With PET-OMat-S (machine-learned potential), we obtain for Ba3SeTe2 (space group P3m1, #156) (P3m1-ordered, unlike-pair fraction 31%) a volume of 42.2 Å³ per atom.
With DFT-PBE, we obtain for LiCoPO4 (space group Pnma, #62) a lattice constant a of 9.146 Å, a lattice constant b of 6.343 Å, a lattice constant c of 4.914 Å, a density of 3.748 g/cm³, a mean distance to the nearest neighbour of 1.687 Å and a shortest distance from Co to its first shell of neighbours of 1.989 Å. When it is measured, a = 10.212, b = 5.927, c = 4.705 Å (orthorhombic olivine, Pnma setting, powder X-ray diffraction, on the paper's own axes).
With PBE+D3(BJ), we obtain for Hf2SeTe3 (space group P3m1) a density of 8.139 g/cm³, a mean distance to the nearest neighbour of 2.819 Å, a lattice constant a of 3.791 Å, a lattice constant c of 13.42 Å and a mean distance from the Hf site to its 6 nearest neighbours of 2.838 Å.
With SevenNet-0+D3(BJ) (machine-learned potential), we obtain for BiInGa2O6 (space group P-3m1, #164) a bulk modulus of 160 GPa.